DFT results

| compound | space group | case | theory | volume [Å³/atom] | expt. |
|---|---|---|---|---|---|
| potassium azide | R-3m, no. 166 | - | DFT (r2SCAN) | 20 | KN3 (I4/mcm): volume 16.62 Å³/atom (diffraction) |
| zinc oxide | F-43m, no. 216 | uniaxially strained by +1.2% along [110] | rigid-ion Morse (force field) | 12 | unstrained ZnO (P63mc): volume 11.90 Å³/atom (293 K, diffraction) |
| AgInTe2 | I-42d | - | PET-OMAD-S (machine-learned potential) | 33 | volume 33.02 Å³/atom (diffraction) |
| CsBr2F | P4/mmm, no. 123 | (001) plane strained biaxially by +2% | PET-OMAD-S (machine-learned potential) | 34 | - |
| KCaF3 | Pm-3m | - | MS2 | 17 | - |
| body-centered cubic tantalum | - | (001) plane strained biaxially by -1.5% | DFT-PBEsol | 17 | unstrained Ta (Im-3m): volume 18.01 Å³/atom (diffraction) |
| rock salt cesium iodide | - | - | DFT (LDA) | 52 | CsI (Pm-3m): volume 47.62 Å³/atom (diffraction) |
| CuAu-ordered Ga2PAs | - | - | DFT (r2SCAN) | 21 | - |